Computed values

DSH run on YInGeS4 (P21), Br_S (site 1 of 4), 1 in 16 finished: calculated largest spacing between adjacent energy levels near the Fermi level = 1.432 eV, calculated energy gap between occupied and unoccupied states = 1.432 eV, total spin magnetic moment of the cell = 1 Bohr magnetons, maximum local spin moment = 0.228 Bohr magnetons
GGA-PBEsol run on titanium(IV) oxide(001) surface (Pnma), 9.0 Å film finished: conduction band minimum below the vacuum level = 3.99 eV [expt.: TiO2 (phase not stated): electron affinity = 3.9 eV]
MACE-MPA-0 (machine-learned potential) run on BaUTe4(110) surface (C2/m), 11.1 Å film finished: specific surface energy = 0.38 J m-2
GGA-PBEsol run on Nb4SnC2S (P-6m2) finished: V/N = 14.5 Å^3/atom
r²SCAN+rVV10 run on IrCo5 (P-62m), Zn substituting for Co (next to 9 Co and 3 Ir), 1 in 30 (remark: doubtful) finished: total spin magnetic moment of the cell = 56.15 Bohr magnetons
r²SCAN run on Ca2CrTaO6 (C2/m), Ti substituting for Cr, 1 in 4 (remark: not the ground state; doubtful) finished: substitution energy E_sub = -1.63 eV
DD-RSH-CAM run on C2NH8Br (P21/m) finished: calculated largest spacing between adjacent energy levels near the Fermi level = 8.264 eV, calculated energy gap between occupied and unoccupied states = 8.264 eV
HSE run on β-OsP4 (P-1), Si substituting for P (site 4 of 6), 1 in 36 (remark: doubtful: the cell isn't fully relaxed) finished: calculated largest spacing between adjacent energy levels near the Fermi level = 1.615 eV, calculated energy gap between occupied and unoccupied states = 0.000 eV [expt.: undoped OsP4 (h, triclinic, P-1): band gap = 0.6 eV (powder, 450 to 500 K, thermal gap, twice the resistivity activation energy, resistivity vs temperature)]
GGA-PBEsol run on Hf2Ti3Nb3C4 (P3m1), P_C (site 3 of 4), 1 in 16 finished: density of states N(E) averaged over approximately E_F ± 0.4 eV = 0.669 states/eV per atom
r²SCAN+SOC run on Ge10Si5C (P1) finished: density of states N(E) averaged over approximately E_F ± 0.4 eV = 0.047 states/eV per atom
optB88-vdW run on Sr4Hf3TiO12 (P-1), V_Sr^0 (8-fold site), 40-atom cell (remark: doubtful: the moment doesn't fit the electron count, so bands are partly filled on this k-mesh) finished: total spin magnetic moment of the cell = 1.778 Bohr magnetons, maximum local spin moment = 0.392 Bohr magnetons
HSE run on AgS2 (Cc), V_S^0 (site 4 of 4), 36-atom cell, S-rich (remark: doubtful: it includes the strain energy of another functional's geometry) finished: ΔE_f = 0.34 eV
r²SCAN run on BeZnTe2(010) surface (Cm), 4.1 Å film finished: conduction band minimum below the vacuum level = 2.73 eV
r²SCAN run on Ir3Zn2 (R-3m), Ga substituting for Zn, 1 in 14 finished: lattice parameter a = 2.750 Å, c lattice constant = 31.89 Å, average bond length at the dopant site (12 nearest neighbors) = 2.699 Å, ΔV/V (per-atom volumes) = 0.126 %
MS0 run on MgTaRuCo (F-43m), Ir_Co, 1 in 8 (remark: doubtful: it includes the strain energy of another functional's geometry) finished: substitution energy E_sub = -1.02 eV
GGA-PBEsol run on WMo8Pt3 (P2/m), V_Mo^0 (site 1 of 5), 24-atom cell, from the pure elements finished: ΔE_f = 2.71 eV
PBEsol+DMFT run on Ag2MnSnS4 (I-4) finished: largest persistent d-electron local moment in the paramagnet = 4.753 Bohr magnetons, instantaneous d-shell moment (maximum over sites) = 4.779 Bohr magnetons
GGA-PBEsol run on NbCo2Ni2Ag (Imm2) finished: bulk modulus B = 222 GPa
r²SCAN run on K2CoS2 (Ibam), Sr_K, 1 in 12 (remark: not the ground state) finished: substitution energy E_sub = -1.19 eV
r²SCAN run on trivanadium tetrasulfide(010) surface (C2/m), 7.9 Å film (remark: not the ground state; doubtful) finished: specific surface energy = 0.71 J m-2
optB88-vdW run on BaW2O6 (C2/m), V substituting for W, 1 in 8 finished: calculated largest spacing between adjacent energy levels near the Fermi level = 1.513 eV, calculated energy gap between occupied and unoccupied states = 0.030 eV
r²SCAN run on Ga3Al3As4Sb2 (Pmm2), Ga_i^0, 24-atom cell finished: maximum atomic displacement in the host lattice = 0.192 Å
HSE run on InGa3AlSb5 (P1) finished: calculated largest spacing between adjacent energy levels near the Fermi level = 0.900 eV, calculated energy gap between occupied and unoccupied states = 0.900 eV
LDA run on rhombohedral ScCuO2(11-20) surface, 4.8 Å film finished: calculated energy gap = 2.09 eV [expt.: bulk ScCuO2 (3-layer polytype, R-3m): optical gap = 3.88 eV (powder, UV-vis absorption spectra)]